DFT results

Compound & Symmetry & Theory & Result & measured \\
\hline
V3MoO6 & R3, #146 & r2SCAN+U & computed smallest direct gap 0.84 eV & - \\
NaBiO2 & C2/c & HSE06 & computed smallest direct gap 1.97 eV & - \\
NaAlH4 & I41/a, #88 & HSE06 & computed smallest direct gap 5.96 eV & - \\
ZnBeTe2 & P-4m2, #115 & HSE06 & computed smallest direct gap 2.81 eV & - \\
NiCrTiS4 & Cm, #8 & r2SCANh & computed smallest direct gap 1.01 eV; density 4.07 g/cm³; decomposition energy (negative if stable) 7 meV atom⁻¹ & - \\
Ba2AsCl & R-3m, #166 & HSE06 & computed smallest direct gap 1.73 eV & - \\
TlCrS2 & R3m, #160 & r²SCAN & computed smallest direct gap 1.27 eV & - \\
NiNb2O6 & P42/mnm & HSE06 & computed smallest direct gap 3.64 eV & NiNb2O6 (columbite-type orthorhombic, Pbcn): band gap 2.2 eV \\
B-type Y2O3 & - & HSE06 & computed smallest direct gap 5.82 eV & Y2O3 (bixbyite, Ia-3): band gap 5.5 eV \\
NaCaAsO4 & Cmcm, #63 & HSE06 & computed smallest direct gap 5.50 eV & - \\
Sr2BN2Cl & Pnma & HSE06 & computed smallest direct gap 4.05 eV & - \\
spinel ZnIn2O4 & Fd-3m, #227 & HSE06 & computed smallest direct gap 2.99 eV; density 6.71 g/cm³; decomposition energy (negative if stable) 29 meV atom⁻¹ & - \\
hexagonal YGaO3 & P63cm & HSE06 & computed smallest direct gap 4.76 eV & - \\
Ag3PTe4 & Pmn21, #31 & HSE06 & computed smallest direct gap 0.64 eV & - \\
Mg3Si2O5(OH)4 & P31m, #157 & HSE06 & computed smallest direct gap 6.28 eV & - \\
SrLa3MgGaO8 & Amm2, #38 & HSE06 & computed smallest direct gap 4.51 eV; computed band gap including spin-orbit coupling 4.28 eV; density 6.44 g/cm³; decomposition energy (negative if stable) 37 meV atom⁻¹ & - \\